monoclinic ZnSiO3 pyroxene: calculated and measured properties

Volume: calculated: r2SCAN 11.09 Å³/atom; r²SCAN+rVV10 10.88 Å³/atom | expt.: 11.05 Å³/atom (diffraction); 11.05 Å³/atom (diffraction)
Bulk modulus: calculated: r²SCAN+rVV10 98 GPa; r2SCAN 87 GPa | expt.: 75 GPa (clinopyroxene HT-C2/c); 73.9 GPa (single crystal, single-crystal X-ray P-V data to 1.92 GPa)
Formation energy: calculated: r²SCAN+rVV10 -2.505 eV/atom; r2SCAN -2.463 eV/atom | expt.: -1262 kJ/mol, or -2.616 eV/atom (formation enthalpy, monoclinic, 298 K)